Simulation summary

At the SevenNet-0 (machine-learned potential) level, CaGe2S3 (space group P-3m1, No. 164) shows a lowest zone-center optical phonon frequency (negative if imaginary) of -144.4 cm^-1.
At the hybrid DFT (HSE06) level, MgTi2Pt9 (space group P4/mmm, No. 123) shows a V/N of 15 Å3/atom.
At the PET-OMat-S (machine-learned potential) level, VWCr4 (space group Pmma, No. 51) shows a Voigt–Reuss–Hill shear modulus of 59.30 GPa, an E_VRH of 163.7 GPa, a Poisson's ratio (Hill) of 0.380, an aggregate compressional wave velocity VP of 5.669 km/s, a transverse sound velocity vt of the polycrystalline aggregate of 2.493 km/s and an elastic-constant Debye temperature TD of 357.8 K.
At the DFT (r2SCAN) level, La2Sb (space group I4/mmm, No. 139) (+3.6% (001) biaxial strain) shows an a-axis lattice constant of 4.822 Å, a cell parameter along the c axis of 17.86 Å, a mass per unit volume of 6.389 g/cm^3, a mean nearest-neighbor separation of 3.340 Å, a minimum distance from Sb to its nearest neighbors of 3.306 Å and a distance from Sb to its farthest first-shell neighbor of 3.482 Å. Experiment gives unstrained La2Sb (I4/mmm) a = 4.626, c = 18.06 Å (powder, 298 K, X-ray diffraction) and a density of 6.87 g/cm³ (298 K, X-ray density).
According to DFT (r2SCAN), Mg4SSe2Te (space group C222) (+0.8% uniaxial strain along [001]) has a hole effective mass mh* harmonically averaged over directions of 1.363 m0, a strain-induced change in total energy of 0.146 meV/atom and an applied uniaxial stress (σ > 0 for tension) of 0.227 GPa.
According to hybrid DFT (HSE06), MgNi2O3 (space group C2/m, No. 12) has a magnetization M of 0.7 μB per atom.
At the DFT (r2SCAN) level, K2NiH4 (space group I4/mmm, No. 139) shows a mass per unit volume of 1.948 g/cm^3, a mean nearest-neighbor separation of 1.883 Å, an a-axis lattice constant of 5.682 Å, a cell parameter along the c axis of 7.440 Å and a mean bond length between the K site and its 8 nearest neighbours of 2.780 Å.
At the MGGAC level, Cl (space group Cmce, No. 64) (remark: doubtful) shows a hole effective mass mh* harmonically averaged over directions of 4.003 m0.
According to DFT (r2SCAN), Tl2VCl5Br (space group I4mm) has an E_f of -1.3 eV per atom.
According to GAM, HgCd3S4 (space group R3m, No. 160) has a V/N of 27 Å3/atom.
At the DFT-PBEsol level, In4NP3 (space group P3m1) shows a Voigt–Reuss–Hill shear modulus of 30.60 GPa, an E_VRH of 80.64 GPa, an elastic stiffness constant C11 of 113.2 GPa, an elastic stiffness constant C12 of 54.71 GPa, an elastic stiffness constant C13 of 46.62 GPa and an elastic stiffness constant C33 of 143.9 GPa.
At the mTASK level, Ta2Co (space group I4/mcm) (-3% uniaxial strain along [110]) (remark: doubtful: the average over energy may be far from the value at the Fermi level itself, and can even change the other way) shows an average DOS within approximately ±0.2 eV of the Fermi level of 0.758 states/eV per atom.
According to DFT (r2SCAN), Zr3TaSb2As2 (space group P-6m2, No. 187) has an average DOS within approximately ±0.4 eV of the Fermi level of 0.392 states/eV per atom.
At the MACE-MPA-0 (machine-learned potential) level, ScAlO3 (space group P21/m, No. 11) shows a bulk modulus K of 141 GPa. When ScAlO3 (orthorhombic perovskite, Pnma) is measured, the bulk modulus is 232 GPa (298 K).
At the PBEsol+DMFT level, Ga2CuGeO5 (space group P3m1) shows a largest screened d-shell local moment in the paramagnetic phase of 0.004 Bohr magnetons, a largest instantaneous d-shell moment m_inst of 0.183 Bohr magnetons and a ratio of the quasiparticle effective mass to the band mass of 1.000.
At the OFR2 level, Ta2Se3 (space group P21/m, No. 11) (-1.5% (001) biaxial strain) shows an average DOS within approximately ±0.2 eV of the Fermi level of 0.419 states/eV per atom.
At the optPBE-vdW level, NbV2P (space group Cmcm) (-1% biaxial strain in the (001) plane) shows a calculated electronic band gap of 0.0 eV.
According to PET-OMat-S (machine-learned potential), Ti4CoAl3 (space group Cm, No. 8) has a Voigt–Reuss–Hill shear modulus of 44.20 GPa, an E_VRH of 117.6 GPa, a Poisson's ratio (Hill) of 0.330, an aggregate compressional wave velocity VP of 6.280 km/s, a transverse sound velocity vt of the polycrystalline aggregate of 3.161 km/s and an elastic-constant Debye temperature TD of 422.8 K.
At the r²SCAN+D3(BJ) level, C6H14N4O6 (space group P21/c, No. 14) (under biaxial strain of +4.5% in the (100) plane, other dimensions fixed) (remark: doubtful) shows a hole effective mass mh* harmonically averaged over directions of 7.038 m0.
According to DFT (r2SCAN), NaFeO2 (space group R-3m, No. 166) (constrained to the NaCoO2 lattice) has a magnetization M of 1.2 μB per atom. Experiment gives unstrained NaFeO2 (R-3m) a saturation moment per atom of 1.25 μB (in a saturating field, pulsed-field magnetization to 25 T).
According to SevenNet-0 (machine-learned potential), Mg3Sc4Al (space group P4/mmm) has a V/N of 22 Å3/atom.
At the DFT-PBEsol level, ErPtSb (space group P42/mmc, No. 131) shows a magnetization M of 0.8 μB per atom.
According to DFT (r2SCAN), Sn4Si9C (space group Cm, No. 8) (uniaxially strained by -1.6% along [001]) has an a-axis lattice constant of 17.02 Å, a unit cell dimension b of 3.922 Å, a cell parameter along the c axis of 9.653 Å, a mass per unit volume of 4.083 g/cm^3, a mean nearest-neighbor separation of 2.295 Å and a minimum distance from C to its nearest neighbors of 1.919 Å.
At the DFT (LDA) level, Mn2PdNiSb2 (space group R3m, No. 160) (-1% (0001) biaxial strain) shows a calculated electronic band gap of 0.0 eV.
At the DFT-PBEsol level, Pb2Si2CGe3 (space group Cmm2, No. 35) shows an E_f of 0.4 eV per atom.
According to hybrid DFT (HSE06), Ag2ZnSiSe2Te2 (space group C2) has a calculated minimum direct energy gap of 1.217 eV.
According to rMS-RPBEl, MgZn4Se2Te3 (space group R3m, No. 160) (remark: doubtful: it includes the strain energy of another functional's geometry) has an E_f of -0.6 eV per atom.
At the SCAN level, Y2C3N6 (space group C2/m, No. 12) (+2.4% (001) biaxial strain) (remark: doubtful) shows a hole effective mass mh* harmonically averaged over directions of 1.578 m0.
According to DFT (r2SCAN), Y2InGa2N5 (space group I4mm, No. 107) has an a-axis lattice constant of 3.363 Å, a cell parameter along the c axis of 22.07 Å, a mass per unit volume of 6.678 g/cm^3 and a mean nearest-neighbor separation of 2.092 Å.
At the PBE0 level, Sr6SSe3Te2 (space group C2/m) shows a calculated electronic band gap of 3.4 eV.
According to DFT (r2SCAN), cubic antiperovskite Ca3GeO (under 3 GPa) has a median optical excitation energy of 2.317 eV.
According to rVV10, TaNbI6Br2 (space group C2, No. 5) (uniaxially strained by -0.75% along [010]) has a strain-induced change in total energy of 0.389 meV/atom and an applied uniaxial stress (σ > 0 for tension) of -0.486 GPa.